Calculated properties

Ga2Al3 (R-3m) by BLYP → average volume per atom 19.4 A^3/atom
Zr6PtSb2 (P-62m, #189), +2.4% biaxial strain in the (11-20) plane by r2SCAN+SOC → average volume per atom 22.6 A^3/atom
HfPdAgAl (F-43m, #216), at 10 GPa by GAM → average volume per atom 16.3 A^3/atom
potassium calcium bromide (KCaBr3) (Cmcm, #63), -0.75% biaxial strain in the (001) plane by GGA-PBEsol → average volume per atom 31.0 A^3/atom
Ga2PSb (R3m, #160), -2.4% uniaxial strain along [0001] by PET-MAD-S 1.6 (machine-learned potential) → average volume per atom 24.1 A^3/atom
Sc3BiSbTe (C2/c, #15) by HSE06 → average volume per atom 25.7 A^3/atom
B20 RuGe (P213) by TM → average volume per atom 14.1 A^3/atom
Au4GaAl3 (P4/mmm, #123) by MS1 → average volume per atom 16.1 A^3/atom
SrBi2O4 (R-3m, #166), +1.5% uniaxial strain along [11-20] by rVV10 → average volume per atom 19.8 A^3/atom
Cd4LaY (F-43m, #216) by r²SCAN → average volume per atom 25.0 A^3/atom
chalcopyrite silver aluminum sulfide (I-42d, #122) by SevenNet-l3i5 (machine-learned potential) → average volume per atom 21.7 A^3/atom; vs experimental value: volume = 20.80 Å³/atom (diffraction)
Y3Rh2Ag (P4/mmm, #123), +1.5% biaxial strain in the (001) plane by HSE06 → average volume per atom 21.7 A^3/atom